Calculated properties

ZrS<sub>2</sub> in Fm-3m / PET-MAD-S 1.6 (machine-learned potential) / mean atomic volume: 20 Å3/atom
AuTlSe<sub>2</sub> in I-4m2 / optB88-vdW / mean atomic volume: 27 Å3/atom
GeSi<sub>6</sub>C in Cm / GGA-PBEsol / mean atomic volume: 17 Å3/atom
Pb<sub>3</sub>S<sub>2</sub>Se in P-3m1, [0001] axis strained uniaxially by +1.5% / r²SCAN / mean atomic volume: 28 Å3/atom
Ta<sub>2</sub>Nb<sub>2</sub>CuAgAl<sub>10</sub> in I4/mmm, +2% biaxial strain parallel to (001) / PET-MAD-S 1.6 (machine-learned potential) / mean atomic volume: 16 Å3/atom
PbZrO<sub>3</sub> in P4mm / GGA-PBE / mean atomic volume: 15 Å3/atom [lab value: PbZrO3 (Pbam): volume = 14.25 Å³/atom (300 K, diffraction)]
Sb2CO in P-6m2, at 15 GPa / GGA-PBEsol / mean atomic volume: 14 Å3/atom
GeSiO<sub>4</sub> in P2<sub>1</sub>/c, [001] axis strained uniaxially by +1% / PET-OMAD-S+D3(BJ) (machine-learned potential) / mean atomic volume: 9 Å3/atom
rock-salt MgS in Fm-3m / MACE-MPA-0 (machine-learned potential) / mean atomic volume: 18 Å3/atom [lab value: volume = 17.61 Å³/atom (diffraction)]
RuNi<sub>3</sub>Si<sub>4</sub> in Pm / GFN1-xTB (tight binding) / mean atomic volume: 14 Å3/atom
MgSiSb<sub>2</sub> in R-3m / PET-OMAD-S (machine-learned potential) / mean atomic volume: 24 Å3/atom
ZnGa<sub>6</sub>SiN<sub>8</sub> in Pm, under an applied pressure of 3 GPa / GFN1-xTB (tight binding) / mean atomic volume: 12 Å3/atom
Be3ZnO3S in Pm / GGA-PBEsol / mean atomic volume: 10 Å3/atom
AgBiNCl in R3m, at 2 GPa / LDA / mean atomic volume: 18 Å3/atom
Sn<sub>2</sub>Re<sub>2</sub>SeTe<sub>7</sub> in P3m1 / rVV10 / mean atomic volume: 29 Å3/atom
YCd<sub>4</sub>PO<sub>4</sub> in P4/mmm, +0.8% biaxial strain parallel to (001) / GGA-PBE / mean atomic volume: 17 Å3/atom
BP in P-6m2 / r²SCAN+rVV10 / mean atomic volume: 16 Å3/atom [lab value: BP (F-43m): volume = 11.68 Å³/atom (diffraction)]
CuO in P42/mmc, -1.5% biaxial strain in the (001) plane / CHGNet 0.3.0 (machine-learned potential) / mean atomic volume: 11 Å3/atom [lab value: unstrained CuO (C2/c): volume = 10.11 Å³/atom (diffraction)]
SnSiC2 in P-4m2, +3% biaxial strain in the (110) plane / MACE-MPA-0 (machine-learned potential) / mean atomic volume: 14 Å3/atom
Zn<sub>3</sub>Ge<sub>2</sub> in P4/mbm / GGA-PBE / mean atomic volume: 18 Å3/atom
Ta5N6 in P63/mcm, -0.8% uniaxial strain along [11-20] / PET-OMat-S (machine-learned potential) / mean atomic volume: 11 Å3/atom [lab value: unstrained Ta5N6 (P63/mcm): volume = 10.92 Å³/atom (diffraction)]
SnSiO4 in P-421m / GGA-PBE / mean atomic volume: 10 Å3/atom
Zr<sub>2</sub>TiGeO<sub>8</sub> in Cm, under an applied pressure of 15 GPa / r²SCAN / mean atomic volume: 12 Å3/atom
monoclinic Sc<sub>2</sub>O<sub>3</sub>, [001] axis strained uniaxially by +1.5% / rigid-ion Morse (force field) / mean atomic volume: 12 Å3/atom [lab value: unstrained Sc2O3 (Ia-3): volume = 11.96 Å³/atom (diffraction)]